Calculations on ZnIn2Te4 (I-42m, tetragonal) with r²SCAN yield an E_form of -0.50 eV per atom.

With PBE0@PBE, we obtain for a two-dimensional structure of 3R-WS2 (R3m, rhombohedral) (2 monolayers) a computed band gap Eg of 2.57 eV. Experimentally, WS2 (R3m) has an optical gap of 2.02 eV (film, 1 layer, photoluminescence band centre).

Calculations on β-HgS (F-43m) with GGA-PBEsol yield an average volume per atom of 25.5 Å³ per atom. When it is measured, the volume is 25.05 Å³/atom (diffraction).

With HSE06@PBE, we obtain for ordered Sn0.5Si0.5O2 (Cmmm, orthorhombic) (+1.5% (010) epitaxial strain, {110} in tetragonal indexing) a computed largest gap near EF of 3.626 eV and a computed HOMO-LUMO gap of 3.626 eV.